DFT results

compound & space group & case & functional & remark & result & observed \\
\hline
tantalum diselenide & P6$_3$/mmc & sheet, 4 monolayers & PBE+D3(BJ) & - & work function 5.41 eV & TaSe2 (P63/mmc): work function 5.5 eV (film, 4 layers, in-situ ultraviolet photoemission) \\
ZnCr2Se4 & Fd-3m & - & RPBE & - & largest local magnetic moment (spin contribution) 2.865 μ_B & ordered moment 3 μB (for Cr, 4.2 K) \\
germanium & - & (110) face, H-passivated thin film, t = 4.1 Å & DFT (PBE) & - & ionization potential (IP) 4.95 eV & - \\
LuSc2F9 & Cmmm & neutral Lu interstitial, 24-atom cell & r2SCAN meta-GGA & - & net spin magnetisation per cell 1 μ_B; largest local magnetic moment (spin contribution) 0.211 μ_B & - \\
IGZO & R3m & neutral O vacancy (next to 1 Ga and 3 Zn), 28-site supercell, all Δμ = 0 relative to the elemental phases & DFT (PBEsol) & - & ΔE$_f$ 4.35 eV & - \\
AlGaSb$_2$ & R3m & - & HSE06@PBE & - & theoretical direct band gap 0.635 eV & - \\
NbTaLi$_2$O$_6$ & Amm2 & (010) face, 6.6 Å thick film & DFT (PBEsol) & - & surface energy σ 0.15 J m-2 & - \\
Hf3ZrSe8 & C2/m & - & PBE+D3(BJ) & - & V/N 24.2 Å^3/atom & - \\
Al$_2$CuAg & P4mm & (110) face, 6.0 Å thick film & DFT (PBEsol) & - & surface energy σ 1.21 J m-2 & - \\
VTiS$_4$ & P-3m1 & neutral vanadium vacancy, 24-atom supercell at -2.4% (0001) epitaxial strain & PBE+D3(BJ) & - & average outward displacement of the defect's nearest neighbors -0.045 Å; largest atomic shift in the host crystal 0.073 Å & - \\
In$_2$SeS & R3m & sheet, 1L nanosheet & PBE+D3(BJ) & doubtful & ionization potential (IP) 6.31 eV & - \\
ZnMgF$_4$ & I4$_1$md & - & r²SCAN+D4 & - & frequency of the highest optical mode at Γ in the computed cell 530.2 cm^-1; ΔE$_{mix}$ vs. P42/mnm MgF$_2$ and P42/mnm ZnF$_2$ 1.682 meV per atom & - \\
Zn$_3$Hg$_3$Se$_3$Te$_2$S & P31m & - & r2SCAN meta-GGA & - & cell parameter a 7.339 Å; lattice constant c 7.006 Å & - \\
Si$_2$CGe & R3m & (11-20) face, 7.0 Å thick film & PBE+D3(BJ) & - & density of electronic states g(E) within roughly 0.2 eV on either side of the Fermi level 0.206 states/eV per atom & - \\
lanthanum disilicate & P2$_1$/m & substitutional N on the O site (site 4 of 5), 1 in every 28 substituted & DFT (PBEsol) & - & net spin magnetisation per cell 1 μ_B; largest local magnetic moment (spin contribution) 0.505 μ_B & - \\
zinc indium sulfide & - & neutral Zn vacancy in a sheet, 28-atom host supercell & DFT (PBE) & - & thickness d from the bottommost to the topmost atom 9.784 Å; average outward displacement of the defect's nearest neighbors 0.138 Å; largest atomic shift in the host crystal 0.303 Å & - \\